Calculated properties

PET-OMAD-S (machine-learned potential) run on Ru3Ge [P63/mmc] finished: volume = 13.5 Å³ per atom
r²SCAN+rVV10 run on Ni5SnSe2 [Fmmm] finished: volume = 15.2 Å³ per atom
PBEsol run on CuYS₂ [Pnma] finished: volume = 20.0 Å³ per atom [experiment: volume 21.06 Å³/atom (diffraction)]
r²SCAN+D3(BJ) run on SrPdZnSn2 [P4/nmm] finished: volume = 23.2 Å³ per atom
PET-OMAD-S+D3(BJ) (machine-learned potential) run on Ge₂PtS₂Te₂ [C2/m] (remark: doubtful: it relaxed to a cell whose proportions differ from the given one's by over 8%) finished: volume = 21.4 Å³ per atom
PET-OMat-S (machine-learned potential) run on ThCr2Si2-type Ru₂BaAs₂ finished: volume = 22.0 Å³ per atom
HISS run on Rh₂Ta [C2/m] finished: volume = 15.0 Å³ per atom
PBEsol run on Al₃MnY₃SiGe [P-6] finished: volume = 18.9 Å³ per atom
LDA run on Ca3MgS4 [Cmmm] finished: volume = 20.4 Å³ per atom
r²SCAN run on Pd₂Ti [I4/mmm] finished: volume = 15.3 Å³ per atom
r²SCAN run on HfCuInS₃ [P2₁/m] finished: volume = 21.9 Å³ per atom
revPBE0 run on BiAcCs₂Te₄ [P2/m] finished: volume = 44.9 Å³ per atom